C4H7N9 (P21/c): calculated and measured properties

Volume. Calculations give 9.24 Å³/atom with r²SCAN+rVV10. Experiment gives 9.83 Å³/atom (200 K, diffraction).